Relaxed structures from a DFT study of Sc on Hf's site in HfO2 (P42/nmc)

They can include metastable forms and reference structures, such as a clean host or a free molecule. Learned potentials proposed many of the starting structures, and made any amorphous part.

A periodic cell (Hf19O40Sc, charge +1), relaxed in r2SCAN with forces of up to 0.42 eV/Å left:
60
Lattice="3.5764 7.1528 -5.2019 3.5764 7.1528 5.2019 7.1528 -3.5764 -5.2019" pbc="T T T"
O 9.806 2.57 -8.083
O 8.049 4.49 -7.565
Hf 6.232 4.517 -6.517
Hf 9.759 4.573 -6.435
O 6.285 2.684 -5.571
O 9.75 2.741 -5.531
O 6.028 6.352 -5.464
O 9.854 6.366 -5.461
O 13.69 9.887 -5.502
O 8.038 1.024 -5.006
O 4.495 4.318 -5.009
O 8.002 4.61 -4.992
O 7.967 8.096 -5.009
O 11.748 8.091 -4.979
Hf 4.47 2.535 -3.978
Hf 8.034 2.813 -3.969
Hf 8.078 -0.613 -3.871
Hf 4.455 5.961 -3.872
Hf 11.641 6.273 -3.928
Hf 8.015 6.378 -3.879
Hf 8.057 9.84 -3.897
Hf 11.63 9.833 -3.908
O 4.489 8.038 -3.724
O 6.249 2.66 -2.955
O 2.707 2.608 -2.91
O 9.811 2.743 -2.938
O 6.26 6.165 -2.854
O 9.803 6.191 -2.896
O 9.847 9.881 -2.929
O 6.299 9.988 -2.879
O 6.278 -0.882 -2.844
O 4.52 0.896 -2.404
O 8.066 0.926 -2.369
O 4.44 4.434 -2.364
O 7.995 4.419 -2.382
O 8.099 8.044 -2.414
O 11.594 7.965 -2.39
O 8.076 11.715 -2.371
O 4.484 8.027 -2.232
Hf 2.758 0.914 -1.4
Hf 6.282 0.949 -1.358
Hf 9.77 4.427 -1.413
Hf 2.622 4.498 -1.301
Hf 6.228 4.488 -1.34
Sc 6.394 7.963 -1.252
Hf 9.863 7.979 -1.307
Hf 6.309 11.56 -1.298
O 2.402 2.609 -0.297
O 6.252 2.7 -0.309
O 10.098 6.145 -0.28
O 6.287 9.774 -0.269
O 6.225 6.171 -0.208
O 4.311 4.44 0.232
O 8.142 4.432 0.213
O 8.177 7.911 0.205
O 4.364 8.05 0.292
Hf 4.479 6.25 1.289
Hf 8.075 6.162 1.307
O 6.304 6.291 2.327
O 4.482 8.022 2.972

A periodic cell (Hf47O96Sc, charge +1), relaxed in r2SCAN:
144
Lattice="0 -7.1528 10.4038 7.1528 -10.7293 0 7.1528 10.7293 0" pbc="T T T"
O 8.039 -6.073 0.222
O 8.046 -2.654 0.226
O 4.362 0.884 0.23
O 8.055 7.828 0.235
O 4.618 -6.342 0.284
O 4.331 -2.623 0.285
O 11.771 -2.636 0.297
O 8.056 0.877 0.256
O 11.727 0.872 0.254
O 4.331 4.379 0.283
O 8.059 4.41 0.267
Hf 4.468 -4.478 1.242
Hf 8.046 -7.762 1.326
Hf 11.623 -4.495 1.259
Hf 8.056 -4.354 1.328
Hf 0.899 -1.212 1.336
Hf 4.456 -0.874 1.32
Hf 8.044 -0.894 1.301
Hf 11.625 -0.894 1.333
Hf 4.463 2.634 1.338
Hf 8.046 2.64 1.309
Hf 11.626 2.649 1.32
Hf 8.048 6.115 1.35
O 8.054 -9.852 1.44
O 6.248 -8.026 2.347
O 9.844 -7.941 2.331
O 2.682 -4.514 2.298
O 6.264 -4.484 2.283
O 9.832 -4.466 2.293
O 2.697 -1.022 2.344
O 6.252 -0.942 2.289
O 9.829 -0.908 2.299
O 9.832 2.643 2.301
O 6.26 2.687 2.307
O 6.263 6.232 2.305
O 13.407 -0.955 2.352
O 4.504 0.882 2.825
O 8.051 -9.856 2.92
O 4.447 -6.263 2.869
O 8.036 -6.258 2.856
O 4.489 -2.753 2.882
O 0.888 -2.717 2.872
O 8.053 -2.693 2.856
O 11.608 -2.723 2.881
O 8.027 0.873 2.863
O 11.595 0.866 2.872
O 8.051 4.449 2.917
O 4.494 4.492 2.88
Hf 6.227 -6.275 3.877
Hf 9.862 -6.328 3.892
Hf 2.7 -6.238 3.931
Hf 2.716 -2.657 3.898
Hf 6.26 -2.697 3.889
Hf 9.84 -2.714 3.908
Hf 13.384 -2.701 3.904
Hf 6.245 0.887 3.907
Hf 9.794 0.89 3.91
Hf 6.248 4.463 3.924
Hf 6.157 -9.861 3.956
Sc 2.794 0.856 3.966
O 6.183 -11.655 4.921
O 6.192 -8.048 4.912
O 6.269 -4.487 4.893
O 9.829 -4.511 4.898
O 13.387 -4.487 4.923
O 2.667 -4.45 4.923
O 6.308 -0.907 4.889
O 9.837 -0.905 4.896
O 6.271 2.666 4.916
O 9.848 2.677 4.909
O 9.849 -8.063 4.967
O 2.684 -0.937 4.985
O 7.96 -9.863 5.408
O 4.487 -9.85 5.473
O 8.028 -6.295 5.453
O 11.627 -6.283 5.46
O 4.449 -6.245 5.455
O 0.837 -2.694 5.481
O 4.51 -2.683 5.469
O 8.068 -2.704 5.466
O 11.589 -2.707 5.476
O 4.516 0.866 5.478
O 8.076 0.897 5.481
O 8.047 4.468 5.58
Hf 8.064 -8.091 6.443
Hf 8.06 -11.635 6.473
Hf 11.595 -8.068 6.481
Hf 4.487 -8.044 6.476
Hf 4.484 -4.465 6.479
Hf 8.051 -4.499 6.452
Hf 11.608 -4.494 6.475
Hf 0.891 -4.447 6.542
Hf 4.452 -0.91 6.515
Hf 8.042 -0.911 6.477
Hf 11.626 -0.925 6.502
Hf 8.041 2.659 6.544
O 6.268 -11.65 7.505
O 9.821 -11.644 7.541
O 6.282 -8.082 7.49
O 9.813 -8.094 7.522
O 2.707 -8.003 7.519
O 2.713 -4.528 7.524
O 6.274 -4.455 7.491
O 9.819 -4.452 7.495
O 13.377 -4.526 7.525
O 6.262 -0.887 7.502
O 9.825 -0.886 7.503
O 6.225 2.72 7.523
O 8.048 -9.867 8.037
O 4.539 -6.278 8.025
O 11.553 -6.274 8.039
O 8.05 -13.474 8.073
O 4.455 -9.827 8.072
O 8.054 -6.263 8.056
O 4.455 -2.701 8.075
O 8.044 -2.672 8.075
O 11.633 -2.692 8.075
O 4.476 0.89 8.084
O 8.043 0.925 8.079
O 0.889 -6.271 8.273
Hf 6.254 -9.817 9.043
Hf 2.771 -6.277 9.028
Hf 13.317 -6.276 9.04
Hf 6.258 -13.412 9.115
Hf 2.679 -9.866 9.119
Hf 9.829 -9.825 9.062
Hf 6.292 -6.273 9.072
Hf 9.805 -6.277 9.093
Hf 2.677 -2.691 9.13
Hf 6.254 -2.731 9.059
Hf 9.835 -2.728 9.053
Hf 6.259 0.866 9.123
O 6.508 -15.271 10.126
O 6.136 -11.567 10.078
O 9.943 -11.576 10.106
O 9.879 -8.051 10.117
O 2.422 -8.001 10.126
O 6.224 -8.04 10.099
O 2.405 -4.547 10.121
O 6.231 -4.505 10.108
O 9.886 -4.5 10.107
O 6.156 -0.98 10.094
O 9.959 -0.976 10.087
O 6.522 2.721 10.126

A periodic cell (Hf19O40Sc, charge +1), relaxed in HSE06 with forces of up to 0.12 eV/Å left:
60
Lattice="3.5764 7.1528 -5.2019 3.5764 7.1528 5.2019 7.1528 -3.5764 -5.2019" pbc="T T T"
O 9.812 2.577 -8.065
O 8.055 4.481 -7.587
Hf 6.238 4.511 -6.523
Hf 9.768 4.571 -6.432
O 6.284 2.681 -5.548
O 9.753 2.739 -5.513
O 13.684 9.892 -5.486
O 6.033 6.35 -5.45
O 9.852 6.364 -5.442
O 8.038 1.019 -5.025
O 4.488 4.319 -5.029
O 8 4.606 -5.011
O 7.972 8.096 -5.026
O 11.751 8.091 -4.998
Hf 4.472 2.535 -3.979
Hf 8.033 2.81 -3.971
Hf 8.078 -0.613 -3.872
Hf 4.459 5.96 -3.874
Hf 11.641 6.272 -3.932
Hf 8.01 6.377 -3.881
Hf 8.055 9.844 -3.893
Hf 11.631 9.833 -3.903
O 4.491 8.037 -3.694
O 2.706 2.616 -2.895
O 6.25 2.658 -2.933
O 9.811 2.741 -2.923
O 9.8 6.198 -2.879
O 9.846 9.876 -2.905
O 6.297 9.98 -2.863
O 6.281 -0.881 -2.826
O 6.257 6.174 -2.834
O 4.52 0.892 -2.424
O 8.067 0.934 -2.383
O 4.445 4.426 -2.38
O 7.991 4.424 -2.402
O 8.083 8.048 -2.423
O 11.595 7.973 -2.41
O 8.077 11.708 -2.39
O 4.496 8.032 -2.255
Hf 2.766 0.912 -1.404
Hf 6.283 0.949 -1.356
Hf 9.761 4.427 -1.42
Hf 2.628 4.495 -1.304
Hf 6.228 4.49 -1.335
Hf 9.859 7.979 -1.314
Hf 6.307 11.56 -1.301
Sc 6.39 7.966 -1.249
O 2.406 2.606 -0.284
O 6.254 2.698 -0.285
O 10.087 6.144 -0.265
O 6.283 9.763 -0.257
O 6.229 6.186 -0.198
O 4.318 4.442 0.215
O 8.129 4.434 0.19
O 8.171 7.914 0.185
O 4.366 8.05 0.274
Hf 8.078 6.165 1.305
Hf 4.478 6.252 1.288
O 6.305 6.286 2.34
O 4.483 8.022 2.959

A periodic cell (Hf19O40Sc, charge +1), relaxed in DD-RSH-CAM:
60
Lattice="3.5764 7.1528 -5.2019 3.5764 7.1528 5.2019 7.1528 -3.5764 -5.2019" pbc="T T T"
O 9.811 2.572 -8.07
O 8.056 4.485 -7.582
Hf 6.239 4.511 -6.523
Hf 9.765 4.571 -6.429
O 6.284 2.682 -5.552
O 9.75 2.739 -5.518
O 6.037 6.348 -5.453
O 13.679 9.89 -5.489
O 9.852 6.364 -5.448
O 8.038 1.018 -5.02
O 4.488 4.32 -5.024
O 8.004 4.604 -5.007
O 7.972 8.096 -5.02
O 11.75 8.088 -4.993
Hf 4.471 2.535 -3.98
Hf 8.035 2.809 -3.972
Hf 8.079 -0.613 -3.871
Hf 4.459 5.96 -3.872
Hf 11.64 6.272 -3.932
Hf 8.012 6.376 -3.881
Hf 8.055 9.845 -3.895
Hf 11.631 9.833 -3.904
O 4.491 8.037 -3.676
O 2.705 2.612 -2.9
O 6.251 2.656 -2.939
O 9.812 2.745 -2.928
O 9.8 6.198 -2.882
O 9.846 9.878 -2.911
O 6.298 9.986 -2.869
O 6.279 -0.876 -2.83
O 6.259 6.169 -2.839
O 4.518 0.895 -2.421
O 8.068 0.929 -2.38
O 4.444 4.431 -2.377
O 7.992 4.422 -2.398
O 8.084 8.044 -2.419
O 11.595 7.974 -2.405
O 8.078 11.706 -2.385
O 4.497 8.033 -2.255
Hf 2.766 0.912 -1.405
Hf 6.282 0.949 -1.36
Hf 9.761 4.426 -1.422
Hf 2.627 4.497 -1.304
Hf 6.228 4.49 -1.337
Hf 9.859 7.98 -1.313
Hf 6.308 11.557 -1.301
Sc 6.392 7.965 -1.247
O 2.409 2.607 -0.287
O 6.254 2.697 -0.293
O 10.082 6.147 -0.268
O 6.285 9.764 -0.261
O 6.229 6.186 -0.203
O 4.318 4.445 0.219
O 8.128 4.435 0.196
O 8.169 7.916 0.189
O 4.363 8.05 0.282
Hf 8.078 6.166 1.306
Hf 4.479 6.253 1.289
O 6.304 6.287 2.336
O 4.483 8.021 2.966
